Calculated properties

r²SCAN+rVV10 run on BaHTe (space group R3m, #160) finished: mean Bader effective charge Q_B of Ba = 1.41 e, mean Bader effective charge Q_B of H = -0.04 e, mean Bader effective charge Q_B of Te = -1.37 e
GW (G0W0 from r²SCAN) run on M-yttrium orthotantalate (space group C2/c, #15) finished: theoretical band-gap energy = 6.36 eV [experiment: band gap = 5.0 eV (transmittance)]
r²SCAN+U run on Rb3Li2PuBr9 (space group P-3m1) finished: theoretical band-gap energy = 0.67 eV
DFT (r2SCAN) run on Fr2KAl3F12 (space group R-3m) finished: potassium 3p occupation number per atom = 6.0, centroid of the occupied K 3p PDOS (E_VBM = 0) = -8.89 eV, aluminum 3p occupation number per atom = 0.5, centroid of the occupied Al 3p PDOS (E_VBM = 0) = -3.49 eV, fluorine 2p occupation number per atom = 5.7, centroid of the occupied F 2p PDOS (E_VBM = 0) = -1.71 eV
r²SCAN + SOC run on MgK2Si3O8 (space group P1, #1) finished: valence-band spin splitting = 2 meV, conduction band spin-splitting energy = 0.00 meV
DFT (r2SCAN) run on Ag4TeSe (space group C2/c, #15) finished: L* = 68, CIE 1976 a* coordinate = 0.00, b* = -2, C* value in CIELAB color space = 2
r²SCAN+U run on PuInSrCl6 (space group P-31c, #163) finished: Bader volume averaged over Sr sites = 19.2 Å^3, Bader volume averaged over In sites = 33.5 Å^3, Bader volume averaged over Pu sites = 20.6 Å^3, Bader volume averaged over Cl sites = 37.5 Å^3
r²SCAN+rVV10 run on Mn3PS8 (space group R-3m, #166) finished: B/G = 1.52, longitudinal speed of sound = 4.81 km/s, transverse sound velocity = 2.85 km/s, average elastic wave velocity v_m = 3.15 km/s, Debye temperature (Θ_D) = 356 K, amorphous limit of the lattice thermal conductivity = 0.84 W m⁻¹ K⁻¹